Calculated properties

## Li4MgSi2 (space group R-3m)
r2SCAN+rVV10 results
atomic volume: 14.6 Å^3/atom

## LaYN2 (space group P4/nmm, tetragonal)
r2SCAN+rVV10 results
atomic volume: 16.6 Å^3/atom

## Mg2Hf3O8 (space group P63mc, hexagonal)
hybrid DFT (HSE06) results
atomic volume: 12.4 Å^3/atom

## SrGeTe2 (space group P4/mmm)
r2SCAN+rVV10 results
atomic volume: 32.3 Å^3/atom

## CsGdOs4Si4 (space group P4/mmm, tetragonal)
DFT (r2SCAN) results
atomic volume: 20.9 Å^3/atom

## Mg12Cu2Zn7 (space group P-3, trigonal)
DFT (r2SCAN) results
atomic volume: 17.7 Å^3/atom

## brannerite-type ZnV2O6 (space group C2/m)
r2SCAN+U+rVV10 results
atomic volume: 10.8 Å^3/atom
experimental value: ZnV2O6 (C2): volume 11.07 Å³/atom (diffraction)

## NaGaSi2O6 (space group I41/a)
DFT (r2SCAN) results
atomic volume: 13.7 Å^3/atom
experimental value: NaGaSi2O6 (C2/c): volume 10.44 Å³/atom (296 K, diffraction)

## AlSe (space group P63/mmc, hexagonal)
HSE06+D3 results
atomic volume: 23.9 Å^3/atom

## PbCuO2 (space group Imma, orthorhombic)
r2SCAN+U results
atomic volume: 14.2 Å^3/atom

## BaIr2In9 (space group P6/mmm, hexagonal)
DFT (r2SCAN) results
atomic volume: 24.9 Å^3/atom
experimental value: volume 24.16 Å³/atom (293 K, diffraction)

## Na2La2Ti2GeO10 (space group I4/mmm, tetragonal)
DFT (r2SCAN) results
atomic volume: 12.2 Å^3/atom

## NaNb12C9S6 (space group P-31m, trigonal)
DFT (r2SCAN) results
atomic volume: 14.6 Å^3/atom

## Pd3Al (space group I4/mmm, tetragonal)
DFT (r2SCAN) results
atomic volume: 14.6 Å^3/atom

## Na7Nb2O9 (space group P-1)
DFT (r2SCAN) results
atomic volume: 12.2 Å^3/atom

## MoCrAl3Si (space group Pc, monoclinic)
DFT (PBEsol) results
atomic volume: 13.9 Å^3/atom

## M'-type YTaO4
DFT (r2SCAN) results
atomic volume: 12.3 Å^3/atom
experimental value: volume 12.21 Å³/atom (diffraction)

## Zn2Al (space group Pmma, orthorhombic)
DFT (r2SCAN) results
atomic volume: 15.0 Å^3/atom

## TaNi4Be (space group I4/mmm)
DFT (r2SCAN) results
atomic volume: 10.9 Å^3/atom

## Hf3Si4AsTe (space group Pmmn, orthorhombic)
DFT (r2SCAN) results
atomic volume: 18.9 Å^3/atom

## LiCuO2 (space group Pnma, orthorhombic)
PBE0 results
atomic volume: 12.4 Å^3/atom

## Y4Ag3F18 (space group I-43m, cubic)
DFT (r2SCAN) results
atomic volume: 12.1 Å^3/atom

## Pd2AgSe (space group Cmcm, orthorhombic)
DFT (r2SCAN) results
atomic volume: 16.8 Å^3/atom

## MgPt5Zn2 (space group I4/mmm, tetragonal)
DFT (r2SCAN) results
atomic volume: 14.7 Å^3/atom